| Compound | Space group | System | Method | Remark | Result | lab value |
|---|---|---|---|---|---|---|
| cubic gallium monoarsenide | No. 216 | cell parameters taken from GaP | DFT-PBE | - | GH 44.49 GPa; VRH Young's modulus 117.2 GPa; elastic stiffness coefficient c11 146.0 GPa; elastic stiffness coefficient c12 87.88 GPa; elastic stiffness coefficient c44 59.20 GPa | unstrained GaAs (F-43m): shear modulus 46.6 GPa, Young's modulus 117 GPa; unstrained GaAs (zinc blende, F-43m): C44 59.4 GPa; unstrained GaAs (zincblende, F-43m): C11 118.1 GPa (single crystal, pure), C12 53.8 GPa (300 K, recommended value) |
| wurtzite AlSb | P63mc | - | MACE-MPA-0 (machine-learned potential) | - | GH 24.27 GPa; VRH Young's modulus 62.92 GPa; elastic stiffness coefficient c11 85.85 GPa; elastic stiffness coefficient c12 39.19 GPa; elastic stiffness coefficient c13 30.78 GPa; elastic stiffness coefficient c33 90.80 GPa | AlSb (F-43m): shear modulus 33 GPa (polycrystal, 298 K), Young's modulus 83 GPa (polycrystal, 298 K) |
| Co2Pd4Ge2Si | Pm | - | PET-OMat-S (machine-learned potential) | - | GH 42.73 GPa; VRH Young's modulus 117.1 GPa | - |
| Ge3C2Si | P63/mmc | - | PET-OMAD-S (machine-learned potential) | - | GH 57.98 GPa; VRH Young's modulus 145.5 GPa; elastic stiffness coefficient c11 211.6 GPa; elastic stiffness coefficient c12 60.42 GPa; elastic stiffness coefficient c13 43.07 GPa; elastic stiffness coefficient c33 180.5 GPa | - |
| monoclinic Ga₂Al₂SiO₈ | No. 12 | - | MACE-MPA-0 (machine-learned potential) | - | GH 86.49 GPa; VRH Young's modulus 222.3 GPa; νH 0.285; longitudinal sound speed in the polycrystalline material 8.209 km/s; transverse wave speed cT in a polycrystalline solid 4.500 km/s; elastic Debye temperature θD 683.2 K | - |
| cubic ordered GaSb₀.₂₅As₀.₇₅ | No. 215 | - | DFT-PBEsol | doubtful: the k-mesh, or the interpolation on it, may be too coarse | GH 24.01 GPa; VRH Young's modulus 63.68 GPa; elastic stiffness coefficient c11 90.08 GPa; elastic stiffness coefficient c12 46.61 GPa; elastic stiffness coefficient c44 25.65 GPa; νH 0.326 | - |
| tetragonal LiZnPTe₄ | No. 82 | - | PET-MAD-S 1.6 (machine-learned potential) | - | GH 11.15 GPa; VRH Young's modulus 28.59 GPa; elastic stiffness coefficient c11 37.46 GPa; elastic stiffness coefficient c12 10.73 GPa; elastic stiffness coefficient c13 18.16 GPa; elastic stiffness coefficient c33 28.48 GPa | - |
| tetragonal AlNb | No. 123 | cell parameters taken from AlMn | PET-OMat-S (machine-learned potential) | - | GH 109.6 GPa; VRH Young's modulus 297.3 GPa; elastic stiffness coefficient c11 508.2 GPa; elastic stiffness coefficient c12 271.0 GPa; elastic stiffness coefficient c13 277.6 GPa; elastic stiffness coefficient c33 434.2 GPa | - |
| orthorhombic GaAl₂P₃ | No. 44 | cell parameters taken from GaAl₂As₃ | DFT-PBEsol | - | GH 44.14 GPa; VRH Young's modulus 102.4 GPa | - |
| half-Heusler GdNiBi | - | - | MACE-MPA-0 (machine-learned potential) | - | GH 47.55 GPa; VRH Young's modulus 122.0 GPa; elastic stiffness coefficient c11 177.3 GPa; elastic stiffness coefficient c12 51.34 GPa; elastic stiffness coefficient c44 39.36 GPa; νH 0.282 | - |
| trigonal CsAu₃Se₂ | No. 164 | cell parameters taken from RbAu₃Se₂ | MACE-MPA-0 (machine-learned potential) | - | GH 5.33 GPa; VRH Young's modulus 13.87 GPa; elastic stiffness coefficient c11 21.49 GPa; elastic stiffness coefficient c12 10.12 GPa; elastic stiffness coefficient c13 9.50 GPa; elastic stiffness coefficient c33 11.00 GPa | - |
| rhombohedral B₅P₃As₂ | No. 160 | - | MACE-MPA-0 (machine-learned potential) | - | GH 93.27 GPa; VRH Young's modulus 236.2 GPa; elastic stiffness coefficient c11 309.4 GPa; elastic stiffness coefficient c12 106.4 GPa; elastic stiffness coefficient c13 85.19 GPa; elastic stiffness coefficient c33 344.2 GPa | - |
| CuPt-ordered InP₀.₅As₀.₅ | - | - | DFT (LDA) | doubtful | GH 29.56 GPa; VRH Young's modulus 76.85 GPa; elastic stiffness coefficient c11 109.3 GPa; elastic stiffness coefficient c12 46.53 GPa; elastic stiffness coefficient c13 36.64 GPa; elastic stiffness coefficient c33 118.5 GPa | - |
| zinc-blende cadmium monosulfide | - | - | PW91 | - | GH 17.05 GPa; VRH Young's modulus 46.40 GPa; elastic stiffness coefficient c11 68.50 GPa; elastic stiffness coefficient c12 49.15 GPa; elastic stiffness coefficient c44 24.91 GPa | CdS (hexagonal, P63mc): shear modulus 15 GPa (polycrystal, 293 K), Young's modulus 42 GPa (polycrystal, 293 K) |
| cubic CsGeBr3 | Pm-3m | - | CHGNet 0.3.0 (machine-learned potential) | - | GH 6.01 GPa; VRH Young's modulus 16.45 GPa; elastic stiffness coefficient c11 27.95 GPa; elastic stiffness coefficient c12 17.08 GPa; elastic stiffness coefficient c44 6.43 GPa; νH 0.368 | - |
| rhombohedral elemental antimony | No. 166 | - | MACE-MPA-0 (machine-learned potential) | - | GH 15.35 GPa; VRH Young's modulus 40.44 GPa; elastic stiffness coefficient c11 71.28 GPa; elastic stiffness coefficient c12 25.14 GPa; elastic stiffness coefficient c13 27.31 GPa; elastic stiffness coefficient c33 41.29 GPa | shear modulus 19.61 GPa (polycrystal, 298 K), Young's modulus 78 GPa (rhombohedral), C11 101.3 GPa (single crystal, 295 K), C12 34.5 GPa (single crystal, 295 K), C13 27.6 GPa (α-As type), C33 44.6 GPa (single crystal, 298 K) |
| SnSiO4 | Cmmm | - | DFT-PBE | - | GH 122.2 GPa; VRH Young's modulus 309.8 GPa; νH 0.268; longitudinal sound speed in the polycrystalline material 8.213 km/s; transverse wave speed cT in a polycrystalline solid 4.627 km/s | - |
| tetragonal TiWPtAl | No. 99 | - | SevenNet-l3i5 (machine-learned potential) | - | GH 61.50 GPa; VRH Young's modulus 167.2 GPa; elastic stiffness coefficient c11 233.2 GPa; elastic stiffness coefficient c12 179.5 GPa; elastic stiffness coefficient c13 176.4 GPa; elastic stiffness coefficient c33 256.3 GPa | - |
| LiBiCl6 | R-3 | - | DFT-PBEsol | - | GH 7.91 GPa; VRH Young's modulus 20.18 GPa; elastic stiffness coefficient c11 22.04 GPa; elastic stiffness coefficient c12 6.38 GPa; elastic stiffness coefficient c13 12.62 GPa | - |
| trigonal Sc₃GaAs₄ | No. 156 | cell parameters taken from In₃GaAs₄ | DFT-PBEsol | - | GH 9.03 GPa; VRH Young's modulus 25.71 GPa; elastic stiffness coefficient c11 70.05 GPa; elastic stiffness coefficient c12 43.99 GPa; elastic stiffness coefficient c13 52.51 GPa | - |
| trigonal ordered Sc₀.₅In₀.₅N | No. 156 | - | MACE-MPA-0 (machine-learned potential) | - | GH 44.86 GPa; VRH Young's modulus 119.2 GPa; elastic stiffness coefficient c11 195.8 GPa; elastic stiffness coefficient c12 105.1 GPa; elastic stiffness coefficient c13 90.03 GPa; elastic stiffness coefficient c33 124.3 GPa | - |
| SC16 aluminium arsenide | - | - | GFN1-xTB (tight binding) | - | GH 35.28 GPa; VRH Young's modulus 90.00 GPa; elastic stiffness coefficient c11 115.2 GPa; elastic stiffness coefficient c12 42.66 GPa; elastic stiffness coefficient c44 34.63 GPa; νH 0.276 | AlAs (F-43m): shear modulus 42.4 GPa, Young's modulus 116 GPa; AlAs (zincblende, F-43m): Poisson's ratio 0.3 |
| Li2CuAl3O6 | C2/m | - | SevenNet-l3i5 (machine-learned potential) | - | GH 46.94 GPa; VRH Young's modulus 119.5 GPa; νH 0.273; longitudinal sound speed in the polycrystalline material 6.263 km/s; transverse wave speed cT in a polycrystalline solid 3.502 km/s; elastic Debye temperature θD 554.0 K | - |
| SnHfGe2 | P-4m2 | - | PET-OMat-S (machine-learned potential) | - | GH 6.57 GPa; VRH Young's modulus 18.91 GPa; elastic stiffness coefficient c11 65.84 GPa; elastic stiffness coefficient c12 40.36 GPa; elastic stiffness coefficient c13 48.46 GPa; elastic stiffness coefficient c33 72.28 GPa | - |
| tetragonal Ba₂PbSnO₆ | No. 123 | - | MACE-MPA-0 (machine-learned potential) | - | GH 66.91 GPa; VRH Young's modulus 168.6 GPa | - |
| cubic K₂BiNbO₆ | No. 225 | - | DFT-PBEsol | - | GH 97.56 GPa; VRH Young's modulus 239.8 GPa; elastic stiffness coefficient c11 336.8 GPa; elastic stiffness coefficient c12 52.95 GPa; elastic stiffness coefficient c44 75.61 GPa; νH 0.229 | - |
| tetragonal Al₅N₃As₂ | No. 119 | - | PET-OMat-S (machine-learned potential) | - | GH 49.56 GPa; VRH Young's modulus 130.6 GPa; elastic stiffness coefficient c11 167.5 GPa; elastic stiffness coefficient c12 89.19 GPa; elastic stiffness coefficient c13 102.0 GPa; elastic stiffness coefficient c33 149.9 GPa | - |
| orthorhombic ordered ZnSe₀.₇₅Te₀.₂₅ | No. 25 | - | DFT-PBEsol | - | GH 27.40 GPa; VRH Young's modulus 71.46 GPa; νH 0.304; longitudinal sound speed in the polycrystalline material 4.215 km/s; transverse wave speed cT in a polycrystalline solid 2.237 km/s | - |
| rock-salt VN | Fm-3m | - | PET-OMAD-S (machine-learned potential) | - | GH 153.9 GPa; VRH Young's modulus 398.3 GPa; elastic stiffness coefficient c11 626.3 GPa; elastic stiffness coefficient c12 169.8 GPa; elastic stiffness coefficient c44 117.7 GPa; νH 0.294 | shear modulus 159 GPa (isotropic average), Young's modulus 380 GPa (cubic, 298 K); VN (Fm-3m): C11 533 GPa (film, line-focus acoustic microscopy), C12 135 GPa (film, line-focus acoustic microscopy), Poisson's ratio 0.256 (film, VRH average of measured elastic constants); VN (cubic, Fm-3m): C44 132 GPa (epitaxial single-crystal film on MgO(001), 2.6 um thick, SAW velocity directional variation) |
| tetragonal Pb₄Ga | No. 139 | - | DFT-PBE | - | GH 7.11 GPa; VRH Young's modulus 20.11 GPa; elastic stiffness coefficient c11 54.57 GPa; elastic stiffness coefficient c12 30.55 GPa; elastic stiffness coefficient c13 37.44 GPa; elastic stiffness coefficient c33 38.47 GPa | - |
| CsCl-type cobalt monoaluminide | - | - | EAM (force field) | - | GH 30.30 GPa; VRH Young's modulus 84.42 GPa; elastic stiffness coefficient c11 140.5 GPa; elastic stiffness coefficient c12 126.8 GPa; elastic stiffness coefficient c44 71.39 GPa; νH 0.393 | Young's modulus 294 GPa (B2) |
| TaNbC2 | P-6 | - | PET-OMat-S (machine-learned potential) | - | GH 116.6 GPa; VRH Young's modulus 302.1 GPa; elastic stiffness coefficient c11 370.5 GPa; elastic stiffness coefficient c12 192.4 GPa; elastic stiffness coefficient c13 134.0 GPa; elastic stiffness coefficient c33 574.3 GPa | - |